Calculated properties

Cu₂Sb₂S₅, Sn replacing Sb in a sheet, substitution level 1/8 by HSE06 (remark: doubtful: the cells may differ in a second way, such as a distortion that only some of them made, so their differences needn't come from the stated change) => DOS near E_F (about ±0.4 eV) 0.270 states/eV per atom
BaPdNiZn [R3m], (112̄0) slab, 8.6 Å slab by SevenNet-0 (machine-learned potential) => surface formation energy 0.7 J m⁻²
CuInSe₂ [P4̄m2] by HSE06 => calculated E_gap 0.7 eV [measured: CuInSe2 (chalcopyrite, I-42d): band gap = 1.01 eV (quoted experimental gap-composition relation)]
Fe₃Sn [P6₃/mmc], (101̄0) slab, 9.3 Å slab by PBEsol => surface formation energy 1.4 J m⁻²
ZrSnS₃Se [P1], In replacing Sn (5-fold site), substitution level 1/4 by HSE06 => DOS near E_F (about ±0.4 eV) 0.259 states/eV per atom
CoCrO₄ [Cmcm], (1 1 0) slab, 4.5 Å slab by PBEsol+DMFT => largest long-lived d-shell local moment in the paramagnetic state 2.851 μB, largest instantaneous d-shell magnetic moment 2.882 μB
SrNi₄O₈ [R3̄m], Pt replacing Ni (site 1 of 2), substitution level 1/8 by HSE06 => calculated largest gap near E_F 0.838 eV, calculated highest occupied to lowest unoccupied eigenvalue gap 0.000 eV, total spin moment per cell 4 μB, largest on-site spin moment 1.693 μB
Cd₅ZnO₆ [C2/m], Bi replacing Cd (site 2 of 3), 5% Bi doping by HSE06 => calculated largest gap near E_F 1.284 eV, calculated highest occupied to lowest unoccupied eigenvalue gap 0.000 eV [measured: Cd5ZnO6 (alloy, Fm-3m): band gap = 1.09 eV (film, ARPES)]
Cu₃Ge [P6₃/mmc], (101̄1) slab, 12.2 Å slab by HSE06 => calculated E_gap 0.0 eV
half-Heusler LuPdBi by r²SCAN => V/N 24 Å³/atom
Hf₄InSn [P4/mcc], (1 0 1) slab, 8.6 Å slab by HSE06 => electron work function 3.8 eV
TaNb₂C₂ [R3̄m], (112̄0) slab, 9.4 Å slab by r²SCAN => mean nearest-neighbor separation 2.113 Å, film thickness measured between the outermost atomic centers 7.781 Å, minimum distance between any two atoms 2.027 Å
HfTe3 [P21/m] by HSE06 => DOS near E_F (about ±0.4 eV) 0.218 states/eV per atom
Rh, Ni substitutional, substitution level 1/27 by PBEsol => energy of substitution 0.3 eV
Ti2MoC2Si [P63mc], neutral C vacancy (next to 6 Ti), 48-atom cell, from the pure elements by PBEsol => formation energy E_f 1.9 eV
MoOI2Cl2 [P1] by rev-vdW-DF2 => DOS near E_F (about ±0.4 eV) 0.408 states/eV per atom
Au₄Ag₂Sn₃ [C2/m] by r²SCAN => theoretical density 12.27 g/cm^3, mean nearest-neighbor separation 2.800 Å, cell length a 9.041 Å, lattice parameter b 3.566 Å, c-axis lattice parameter 11.68 Å, conventional unit-cell parameter β 102.2 degrees
Zr₂Ta₂MoC₅ [C2/m], neutral C vacancy (next to 3 Mo and 3 Zr), relative to the pure elements, supercell of 30 atoms by r²SCAN => formation energy E_f 0.0 eV
HfZr₁₂Al₃ [P4/mmm], neutral Al vacancy (site 2 of 2), 32 atoms per supercell by r²SCAN => mean outward NN displacement Δr around the defect 0.008 Å, maximum displacement of a host atom from its unrelaxed position 0.040 Å
CsAuNH₃ [C2/c] by HSE03 => calculated largest gap near E_F 0.995 eV, calculated highest occupied to lowest unoccupied eigenvalue gap 0.995 eV
LaIrAs₂ [R3̄m], neutral As antisite on the Ir site, 32 atoms per supercell by r²SCAN => mean outward NN displacement Δr around the defect 0.150 Å, maximum displacement of a host atom from its unrelaxed position 0.161 Å
Sn₅STe₄ [R3̄m], (112̄0) slab, 6.6 Å slab by PBEsol => E_vac − E_CBM 4.1 eV
Ca₂LaIr [Pnma], (0 0 1) slab, 9.8 Å slab by SevenNet-0 (machine-learned potential) => surface formation energy 0.5 J m⁻²
Zr₈OsRu [P1̄] by PBEsol => DOS near E_F (about ±0.4 eV) 1.062 states/eV per atom, Hill shear modulus 51.61 GPa, Young's modulus E in the Hill approximation 135.5 GPa, highest Gamma-point phonon wavenumber of the calculated cell 211.9 cm⁻¹, ΔH_mix relative to Zr₄Ru (I4/m) and Zr₄Os (I4/m) -0.749 meV/atom, ν (Hill average) 0.313
Ta₂Ge [I4/mcm], (1 0 1) slab, 6.0 Å slab by r²SCAN => DOS near E_F (about ±0.2 eV) 0.842 states/eV per atom
CsKSiH₆ [F4̄3m] by HSE06 => electron effective mass 0.45 m₀
Zr₃NbSi₄C₈ [Pm], P replacing C (site 1 of 8), substitution level 1/16 by AM05 => DOS near E_F (about ±0.4 eV) 0.279 states/eV per atom
Au4Cu3 [I4/mmm], (100) surface, 5.8 Å film by WC (remark: doubtful: it includes the strain energy of another functional's geometry) => surface formation energy 1.6 J m⁻²
La2Ni2Au [Cmmm] by LDA (remark: doubtful: it includes the strain energy of another functional's geometry) => formation energy -0.5 eV atom⁻¹
Mg2BiO4 [I41/amd], neutral Bi-on-Mg antisite, 28-atom cell by optPBE-vdW => DOS near E_F (about ±0.4 eV) 0.211 states/eV per atom
Rh₅Zn [P4/mmm], (1 0 1) slab, 10.5 Å slab by HSE12s => DOS near E_F (about ±0.2 eV) 0.771 states/eV per atom
ScAuO₃ [Cmmm], neutral Li interstitial defect, 30 atoms per supercell by r2SCAN+rVV10 => total spin moment per cell 1 μB, largest on-site spin moment 0.490 μB